Simulation summary

formula, symmetry, system, functional, "calculated direct gap Eg,dir [eV]", experiment
Al2AsSb, Pmm2, -, TASK, 1.525, -
InGaMgO4, R3m, -, DD-RSH-CAM, 5.225, -
Mg2SeTe, P3m1, at 6 GPa, DFT-LDA, 1.963, -
potassium tantalum oxide, "Cmmm, #65", -, RS-DDH, 4.791, "KTaO3 (Pm-3m): smallest direct gap = 4.35 eV (single crystal, spectroscopic ellipsometry)"
In3AsS3, Cm, +3% uniaxial strain along [001], MS-PBEl, 0.575, -
zinc titanium nitride, "I-42d, #122", -, DD-r²SCANH, 3.814, -
Ga7As6Bi, I-4m2, -, HSE06 hybrid DFT, 0.469, -
AlIn3Ge2S2, "C2, #5", using the AlIn3Si2S2 cell parameters, evGW@r²SCAN, 1.353, -